DFT results

## In2GaP2Sb (space group I-4m2), at 1 GPa
r²SCAN results
a: 4.190 Å
c: 17.89 Å
density: 5.107 g/cm3
mean NN distance: 2.525 Å
shortest Sb–X distance (X in the first shell): 2.747 Å
maximum first-shell bond length around antimony: 2.747 Å

## TaSc2Mg (space group Cmmm, #65)
r²SCAN results
a: 4.071 Å
b-axis length: 4.451 Å
c: 9.657 Å
density: 5.601 g/cm3
mean NN distance: 3.004 Å

## IrV (space group Cmcm, #63)
r²SCAN results
a: 6.975 Å
b-axis length: 7.753 Å
c: 4.044 Å
density: 14.77 g/cm3
mean NN distance: 2.526 Å

## iron monoboride (space group Cmcm, #63), (001)-plane biaxial strain: +2.4%
r²SCAN results
a: 2.976 Å
b-axis length: 7.776 Å
c: 2.882 Å
density: 6.639 g/cm3
mean NN distance: 1.965 Å
shortest Fe–X distance (X in the first shell): 2.162 Å
measured: FeB (Cmcm): a = 2.951, b = 7.564, c = 2.953 Å (powder, X-ray diffraction, on the paper's own axes); unstrained FeB (Pnma): density = 6.75 g/cm³